{"formula": "Br6MnPt", "sg": "R-3, No. 148", "xc": "DFT-r2SCAN", "remark": "not the ground state; doubtful", "mean electron mass [electron masses]": 1.58}
{"formula": "AgMg2Pt", "sg": "P4/mmm, No. 123", "xc": "DFT-r2SCAN", "lattice constant a [Å]": 3.087, "lattice constant c [Å]": 7.050, "density [g/cm³]": 8.691, "mean distance to the nearest neighbour [Å]": 2.762}
{"formula": "AsBiK2Li4", "sg": "Pmm2, No. 25", "xc": "DFT-PBEsol", "hole mass (harmonic mean over directions) [m_e]": 0.202, "shear modulus (Hill average) [GPa]": 11.51, "Young's modulus (Hill average) [GPa]": 28.54, "highest zone-centre vibration of the computed cell [cm⁻¹]": 422.4, "energy of mixing from KLi2Bi and KLi2As in the Pmmn structure [meV/atom]": 11.19, "Poisson's ratio (Hill average)": 0.239}
{"formula": "Te2Ti", "sg": "Pbcn, No. 60", "xc": "DFT-HSE06", "theoretical band gap [eV]": 0.00, "observed": "Te2Ti (P-3m1): band gap 0 eV (metallic, no gap)"}
{"formula": "Ga2LaMgPd", "sg": "F222, No. 22", "xc": "DFT-HSE06", "energy of formation [eV per atom]": -0.70}
{"formula": "Cd2Cs2SnTe4", "sg": "C2/m, No. 12", "xc": "DFT (LDA)", "mean electron mass [electron masses]": 0.30}
{"formula": "B2InSeZr4", "sg": "P-6m2, No. 187", "xc": "SevenNet-0 (machine-learned potential)", "lowest optical phonon at the zone centre (negative if imaginary) [cm⁻¹]": 55.32}
{"formula": "ordered Sn0.3Si0.7", "sg": "I-4m2, No. 119", "case": "-1.5% (001) biaxial strain", "xc": "DFT-HSE06", "energy relative to the unstrained cell [meV/atom]": 4.833, "mean in-plane stress, positive in tension [GPa]": -2.174}
{"formula": "Be3HgTe4", "sg": "Amm2, No. 38", "xc": "LDA+SOC", "volume [Å³ per atom]": 24.2}
{"formula": "GeO4Zr", "sg": "I4_1/amd, No. 141", "xc": "optPBE-vdW", "shear modulus (Hill average) [GPa]": 81.44, "Young's modulus (Hill average) [GPa]": 213.8, "elastic constant C11 [GPa]": 334.3, "elastic constant C12 [GPa]": 72.33, "elastic constant C13 [GPa]": 130.4}
{"formula": "AgAuCaGeTe4", "sg": "I-4, No. 82", "xc": "r²SCAN+D3(BJ)", "remark": "doubtful: it includes the strain energy of another functional's geometry", "energy of formation [eV per atom]": -0.38}
{"formula": "ordered HfRhAs0.5P0.5", "sg": "P-4m2, No. 115", "xc": "DFT-PBEsol", "volume [Å³ per atom]": 17.6}
{"formula": "Cu4MnSe4", "sg": "I-42m, No. 121", "case": "at p = 8 GPa", "xc": "N12", "density of states within about 0.2 eV of the Fermi level [states/eV per atom]": 0.330, "spin polarisation near the Fermi level [%]": 99.92, "largest spin moment on one atom [μB]": 2.883}
{"formula": "CoCu4Nb", "sg": "F-43m, No. 216", "xc": "rSCAN", "theoretical band gap [eV]": 0.00}
{"formula": "ordered In0.5Ga0.5P0.25As0.75", "sg": "P3m1, No. 156", "xc": "PET-OMAD-S (machine-learned potential)", "volume [Å³ per atom]": 24.8}
{"formula": "Ca2PtPd", "sg": "Fm-3m", "xc": "TPSS", "density of states within about 0.2 eV of the Fermi level [states/eV per atom]": 0.256}
{"formula": "rhombohedral Sb2Te3", "case": "shear strain of +1.2% between the [1-100] and [11-20] directions", "xc": "vdW-DF2", "remark": "without LO-TO splitting", "top optical phonon [cm⁻¹]": 147, "observed": "unstrained Sb2Te3 (rhombohedral, R-3m): highest zone-centre phonon 165 cm⁻¹ (Raman spectroscopy)"}
{"formula": "AuCa2P2Pt", "sg": "P-6m2, No. 187", "case": "under biaxial strain of +4.5% in the (001) plane, other dimensions fixed", "xc": "SevenNet-0 (machine-learned potential)", "remark": "without LO-TO splitting", "top optical phonon [cm⁻¹]": 248}
{"formula": "N8Sn5Zr", "sg": "R-3m, No. 166", "xc": "DFT-PBEsol", "lowest optical phonon at the zone centre (negative if imaginary) [cm⁻¹]": 80.98}
{"formula": "Ag2Cl6PbSr", "sg": "R-3, No. 148", "case": "uniaxial [1-100] strain of +1.5%, laterally clamped", "xc": "DFT-PBEsol", "remark": "without LO-TO splitting", "top optical phonon [cm⁻¹]": 223}
{"formula": "CsIO3", "sg": "Pmn2_1, No. 31", "xc": "PBE0-1/3+SOC", "theoretical smallest direct gap [eV]": 5.821, "observed": "CsIO3 (R3m): band gap 4.2 eV (powder)"}
{"formula": "AgLiNbO6Ta", "sg": "R3, No. 146", "xc": "MACE-MPA-0+D3(BJ) (machine-learned potential)", "elastic Debye temperature [K]": 432.6}
{"formula": "ordered Hf0.5Zr0.5O2", "sg": "Pmn2_1, No. 31", "xc": "DFT-PBEsol", "theoretical smallest direct gap [eV]": 3.031}
{"formula": "Rb2KAu3Bi2", "sg": "R-3m", "case": "at 2 GPa", "xc": "DFT-PBEsol", "remark": "without LO-TO splitting", "top optical phonon [cm⁻¹]": 166}
{"formula": "ordered Mg0.5Cd0.25Zn0.25O", "sg": "P-4m2, No. 115", "xc": "MACE-MPA-0 (machine-learned potential)", "volume [Å³ per atom]": 13.3}
{"formula": "CdPb4S5", "sg": "R-3m, No. 166", "xc": "DFT (LDA)", "remark": "doubtful: it includes the strain energy of another functional's geometry", "energy of formation [eV per atom]": -0.60}
{"formula": "ordered Hf0.5Ti0.5SeTe", "sg": "P3m1, No. 156", "case": "+2% (0001) biaxial strain", "xc": "r²SCAN+rVV10", "lowest optical phonon at the zone centre (negative if imaginary) [cm⁻¹]": 22.27}
{"formula": "Sn2Ge3S2Te3", "sg": "Cm", "case": "+0.5% uniaxial strain along [100]", "xc": "DFT-HSE06", "lattice constant a [Å]": 7.745, "lattice constant b [Å]": 4.142, "lattice constant c [Å]": 16.91, "density [g/cm³]": 5.553, "mean distance to the nearest neighbour [Å]": 2.672, "shortest distance from Ge to its first shell of neighbours [Å]": 2.444}
{"formula": "MgTi2Ir", "sg": "Fm-3m", "xc": "DFT-r2SCAN", "theoretical band gap [eV]": 0.00}
{"formula": "Ir3Mg2Sb", "sg": "P-3m1, No. 164", "xc": "DFT-HSE06", "elastic constant C33 [GPa]": 354.4, "elastic constant C44 [GPa]": 80.48, "Poisson's ratio (Hill average)": 0.293, "longitudinal speed of sound in a polycrystal [km/s]": 4.818, "transverse speed of sound in a polycrystal [km/s]": 2.607, "elastic Debye temperature [K]": 349.8}
{"formula": "ordered Ba0.25Sr0.5Ca0.25Se", "sg": "Cmmm, No. 65", "case": "+0.75% (010) biaxial strain", "xc": "DFT-HSE06", "theoretical smallest direct gap [eV]": 2.944}
{"formula": "Au3TaTe4", "sg": "P-43m", "xc": "DFT-PBEsol", "remark": "doubtful: two programs disagree under PBEsol", "energy of formation [eV per atom]": -0.18}